First-principles data

Q: What does GW (G0W0 from r²SCAN) give for M'-yttrium tantalate [P2/c]?
A: The computed maximum bandgap in the neighbourhood of the Fermi energy is 6.046 eV and the computed ε(lowest unoccupied) − ε(highest occupied) is 6.046 eV.
As measured, it has a band gap of 5.1 eV (powder, absorption edge and luminescence excitation).

Task: estimate the r²SCAN result for an Au_Ru^{0} center in Sc3Ru2Au [P4/mmm] (vs. pure elements, 24 atoms/cell).
Answer: formation energy E_f -0.2 eV

Task: estimate the TASK result for a V_Zr^{0} center in Li2MnZrSe4 [P2/m] (simulation box of 32 atoms) (remark: not the ground state).
Answer: mean density of states in a window of roughly ±0.4 eV centred on E_F 0.314 states/eV per atom, spin polarization near E_F 82.11 %, total magnetization of the cell 16 Bohr magnetons and maximum local spin moment 4.259 Bohr magnetons

Task: estimate the r²SCAN result for the (10-10) surface of CrIr5 [P-62m] (16.2 Å film) (remark: doubtful: the cells may be in different spin or electronic states, so their differences needn't come from the stated change).
Answer: mean density of states in a window of roughly ±0.2 eV centred on E_F 1.061 states/eV per atom

Q: What does LDA give for a Co_Al^{0} center (next to 6 Al, 3 Co and 3 Cu) in IrCoCu2Al6 [P3m1] (vs. pure elements, 40 atoms/cell) (remark: doubtful: it includes the strain energy of another functional's geometry)?
A: The formation energy E_f is 2.0 eV.

Q: What does PBEsol give for bcc tantalum?
A: The bulk modulus B_0 is 205 GPa.
Experimentally, it has a bulk modulus of 197 GPa (polycrystal, 293 K).

Task: estimate the MACE-MPA-0 (machine-learned potential) result for Mg3ZnO4 [Cm].
Answer: volume 12 Å³/atom

Task: estimate the WC result for HgMgTe2 (11-20) [R3m] (t_film = 4.6 Å) (remark: doubtful: it includes the strain energy of another functional's geometry).
Answer: surface formation energy 0.3 J/m²

Task: estimate the r²SCAN result for NbCoAl [Pnma].
Answer: unit-cell edge length a 6.124 Å, b lattice parameter 3.873 Å, lattice parameter c 7.250 Å, ρ 6.908 g/cm3, mean nearest-neighbor separation 2.425 Å and shortest interatomic distance 2.424 Å

Task: estimate the LDA result for mercury sulfide (100) [P42/mnm] (t_film = 14.3 Å).
Answer: IP 5.7 eV
In experiments on HgS (phase not stated), the ionisation energy is 5.9 eV (photoelectric threshold).

Q: What does r²SCAN+SOC give for Ti2NbRu6Al3 (10-10) [P-3m1] (t_film = 3.7 Å)?
A: The mean density of states in a window of roughly ±0.2 eV centred on E_F is 0.831 states/eV per atom.

Q: What does r²SCAN give for Sc2Rh4TlAl [P4/mmm]?
A: The computed E_g is 0.0 eV.